First-principles data

| formula | space group | measured | functional | remark | bulk modulus [GPa] |
|---|---|---|---|---|---|
| Ag<sub>3</sub>Cu<sub>2</sub> | C2/m, No. 12 | - | MACE-MPA-0 (machine-learned potential) | - | 96 |
| CuRhCa<sub>2</sub>N | P4/mmm, No. 123 | - | PBEsol | - | 84 |
| Pd<sub>3</sub>Sc<sub>2</sub>Mg | P4/mmm, No. 123 | - | PET-OMat-S (machine-learned potential) | - | 98 |
| RhCo<sub>4</sub>Ta<sub>3</sub> | Cmmm, No. 65 | - | SevenNet-0 (machine-learned potential) | - | 205 |
| Pd3Pt5 | Amm2 | - | PET-OMAD-S (machine-learned potential) | - | 243 |
| AlCuLaSi<sub>2</sub> | I4mm, No. 107 | - | PBEsol | - | 97 |
| Li2AlInSe4 | I-4 | - | HISS | - | 39 |
| IrMo<sub>3</sub>Zr<sub>2</sub> | R-3m, No. 166 | - | SevenNet-l3i5 (machine-learned potential) | - | 222 |
| NiRhNb<sub>6</sub> | Pm-3, No. 200 | - | MACE-MPA-0 (machine-learned potential) | - | 196 |
| Ti<sub>2</sub>TaSi<sub>3</sub>C<sub>6</sub> | P3m1, No. 156 | - | PBEsol | - | 197 |
| Hf<sub>3</sub>SeS | Cmcm, No. 63 | - | PET-OMat-S (machine-learned potential) | - | 39 |
| Al<sub>5</sub>GaSb<sub>3</sub>As<sub>3</sub> | P3m1, No. 156 | - | PET-OMAD-S (machine-learned potential) | - | 56 |
| AgY<sub>2</sub>Mg | Fm-3m, No. 225 | - | r2SCAN | - | 55 |
| SbAsP<sub>6</sub> | R3, No. 146 | - | PBEsol | - | 40 |
| CrVO4-type InPO4 | Cmcm | bulk modulus 97 GPa (powder, synchrotron XRD in a diamond anvil cell) | PET-OMAD-S (machine-learned potential) | - | 91 |
| KRbSrCd2S4 | Cm | - | PBEsol | - | 26 |
| W<sub>3</sub>TeSe<sub>8</sub> | R-3m, No. 166 | - | rVV10 | - | 34 |
| Ni<sub>3</sub>Mo | Pm-3n, No. 223 | - | MACE-MPA-0 (machine-learned potential) | - | 249 |
| Au<sub>3</sub>AgY<sub>2</sub>Mg<sub>2</sub> | I4mm, No. 107 | - | PET-OMAD-S (machine-learned potential) | - | 77 |
| BiRuTiLi | F-43m, No. 216 | - | PBEsol | - | 135 |
| ordered Ba<sub>0.5</sub>Sr<sub>1.5</sub>N<sub>2</sub>Cl | P1, No. 1 | - | PBEsol | - | 46 |
| Mg2V2O7 | C2/m | - | r2SCAN | - | 120 |
| Ru<sub>2</sub>MoMg | P4/mmm, No. 123 | - | PBEsol | - | 184 |
| Sc2Zr2O7 | Fd-3m | - | MACE-MPA-0 (machine-learned potential) | - | 160 |
| Mg2ZrN2 | P-3m1 | - | PET-OMAD-S (machine-learned potential) | - | 103 |
| In<sub>2</sub>Cu<sub>2</sub>ZrY | P-6m2, No. 187 | - | HSE06 | - | 85 |
| In<sub>2</sub>Al<sub>3</sub>NAs<sub>4</sub> | Imm2, No. 44 | - | PBEsol | - | 75 |
| Pb<sub>3</sub>Si<sub>5</sub>Ge<sub>8</sub> | R3m, No. 160 | - | PET-OMAD-S (machine-learned potential) | - | 57 |
| AlGeSb | R-3m | - | PET-OMAD-S (machine-learned potential) | - | 50 |
| ordered Ba<sub>0.5</sub>Sr<sub>0.5</sub>CdSi<sub>0.75</sub>Ge<sub>0.25</sub> | I4mm, No. 107 | - | PET-OMAD-S (machine-learned potential) | - | 41 |
| MgZnTl2F6 | Fm-3m | - | PBEsol | - | 80 |
| Rh<sub>2</sub>Ir<sub>2</sub>Fe | Cm, No. 8 | - | PBEsol | not the ground state | 292 |